Simulation summary

Within PET-OMAD-S (machine-learned potential), Zr3CN2 (P-3m1) (remark: without LO-TO splitting) is found to have an ω_max(Γ) of 594 cm-1.
Within DFT (r2SCAN), rhombohedral ordered PbS0.75Te0.25 (#160) (remark: without LO-TO splitting) is found to have an ω_max(Γ) of 249 cm-1.
cubic MgScRhSn (#216) was studied in hybrid DFT (HSE06) (remark: without LO-TO splitting), where its ω_max(Γ) equals 252 cm-1.
Within hybrid DFT (HSE06), rhombohedral ordered AlAs0.2Sb0.8 (#160) (remark: without LO-TO splitting) is found to have an ω_max(Γ) of 363 cm-1.
Within DFT (PBEsol), monoclinic Cu2ZrS3 (#12) (remark: without LO-TO splitting) is found to have an ω_max(Γ) of 358 cm-1.
rhombohedral MgZnSSe (#160) (under 1.5 GPa) was studied in DFT (PBEsol) (remark: without LO-TO splitting), where its ω_max(Γ) equals 392 cm-1.
Within PET-OMat-S (machine-learned potential), monoclinic ScBiO4 (#15) (same cell size and shape as YBiO4) (remark: without LO-TO splitting) is found to have an ω_max(Γ) of 549 cm-1.
Within PET-MAD-S 1.6 (machine-learned potential), rhombohedral In4AlPSb4 (#160) (remark: without LO-TO splitting) is found to have an ω_max(Γ) of 348 cm-1.
Within DFT (r2SCAN), trigonal MgZn2Te3 (#156) (remark: without LO-TO splitting) is found to have an ω_max(Γ) of 277 cm-1.
monoclinic Rb2Te5 (#12) was studied in DFT (PBEsol) (remark: without LO-TO splitting), where its ω_max(Γ) equals 148 cm-1.
orthorhombic YAuSSe (#35) was studied in MACE-MPA-0 (machine-learned potential) (remark: without LO-TO splitting), where its ω_max(Γ) equals 284 cm-1.
Within hybrid DFT (HSE06), tetragonal WPtHg (#129) (remark: without LO-TO splitting) is found to have an ω_max(Γ) of 222 cm-1.
LiZn2AlO4 (I-42m) was studied in r2SCAN+D3(BJ) (remark: without LO-TO splitting), where its ω_max(Γ) equals 718 cm-1.
trigonal Ba2SrBi2 (#164) was studied in DFT (r2SCAN) (remark: without LO-TO splitting), where its ω_max(Γ) equals 102 cm-1.
tetragonal MgSc2Pd3 (#123) (under 10 GPa) was studied in DFT (r2SCAN) (remark: without LO-TO splitting), where its ω_max(Γ) equals 323 cm-1.
Within DFT (PBEsol), tetragonal Na2TlNbO4 (#121) ((001)-plane biaxial strain: -3%) (remark: without LO-TO splitting) is found to have an ω_max(Γ) of 801 cm-1.
cubic NaBaAs (#216) was studied in PBEsol+D3(BJ) (remark: doubtful; without LO-TO splitting), where its ω_max(Γ) equals 156 cm-1.
Experiment gives unstrained ZnS (F-43m) a highest zone-centre phonon of 277 cm⁻¹ (Raman scattering at room temperature). trigonal ZnS (#156) (+2% biaxial strain parallel to (10-10), zero out-of-plane strain) was studied in Stillinger-Weber (force field) (remark: without LO-TO splitting), where its ω_max(Γ) equals 457 cm-1.
D022 VAl3 (I4/mmm) was studied in DFT (r2SCAN) (remark: without LO-TO splitting), where its ω_max(Γ) equals 401 cm-1.
AlGa2NAs2 (Imm2) was studied in DFT (PBEsol) (remark: without LO-TO splitting), where its ω_max(Γ) equals 484 cm-1.
Within MACE-MPA-0 (machine-learned potential), Nb3RuCN2 (Immm) (remark: without LO-TO splitting) is found to have an ω_max(Γ) of 589 cm-1.
orthorhombic TiW2C2 (#71) was studied in DFT (PBEsol) (remark: without LO-TO splitting), where its ω_max(Γ) equals 715 cm-1.
Within DFT (PBEsol), rhombohedral Nb2V3Fe (#166) ((0001)-plane biaxial strain: +1.5%) (remark: without LO-TO splitting) is found to have an ω_max(Γ) of 400 cm-1.
Within DFT (r2SCAN), monoclinic Pd5Sn (#12) (remark: without LO-TO splitting) is found to have an ω_max(Γ) of 211 cm-1.